crystal & space group & theory & remark & result & measured \\
\hline
hafnium zirconium titanium telluride (HfZrTiTe$_{6}$) & P3m1 & HSE06+D3(BJ) & - & formation energy -0.95 eV/atom & - \\
TiTe & Pnma & PBEsol & - & volume 20.6 Å³/atom & TiTe (P63/mmc): volume = 20.34 Å³/atom (diffraction) \\
Ta$_{2}$Sn$_{2}$S$_{7}$Se & P3m1 & r²SCAN+rVV10 & without LO-TO splitting & highest zone-center phonon 386 cm-1 & - \\
rubidium gold hydride (Rb$_{2}$AuH$_{5}$) & I4mm & r2SCAN & - & electron effective mass 0.96 m_e & - \\